Simulation summary

CTiO4 (F-43m) was studied in AM05, where its V/N equals 16.4 Å3/atom. Within PET-MAD-S 1.6 (machine-learned potential), Ge5Sn (P21) is found to have a V/N of 22.5 Å3/atom. CoCu5Ni4 (P-6m2) ((0001) biaxial strain, ε = +3%) was studied in PET-OMat-S (machine-learned potential), where its V/N equals 11.7 Å3/atom. 2H-AgGaO2 ((0001) biaxial strain, ε = -2.4%) was studied in DFT-PBE, where its V/N equals 12.0 Å3/atom. Experiment gives unstrained AgGaO2 (Pna21) a volume of 13.59 Å³/atom (293 K, diffraction). Si5Sn (I-4m2) (under uniaxial strain of -1.2% in the [100] direction) was studied in MACE-MPA-0 (machine-learned potential), where its V/N equals 22.6 Å3/atom. Within DFT-r2SCAN, CCaFKO3 (P-6m2) ((0001) biaxial strain, ε = +1%) is found to have a V/N of 14.5 Å3/atom. When unstrained CCaFKO3 (P-6m2) is measured, the volume is 14.32 Å³/atom (293 K, diffraction). TiNb2TaO8 (Pm) (-1.6% biaxial strain in the (010) plane) was studied in DFT-r2SCAN, where its V/N equals 11.3 Å3/atom. Within PET-OMAD-S (machine-learned potential), Si2Sn (Imm2) is found to have a V/N of 24.3 Å3/atom. N2VW (Imm2) (under uniaxial strain of -2% in the [100] direction) was studied in DFT-PBEsol, where its V/N equals 9.2 Å3/atom. Within MACE-MPA-0+D3(BJ) (machine-learned potential), gamma-Ge3N4 is found to have a V/N of 10.1 Å3/atom. CuPt-ordered InGaAs2 (R3m) (-1% biaxial strain in the (0001) plane) was studied in DFT-PBEsol, where its V/N equals 25.2 Å3/atom. TiCu (R-3m) was studied in PET-OMat-S (machine-learned potential), where its V/N equals 14.4 Å3/atom. Experiment gives TiCu (P4/mmm) a volume of 14.08 Å³/atom (diffraction).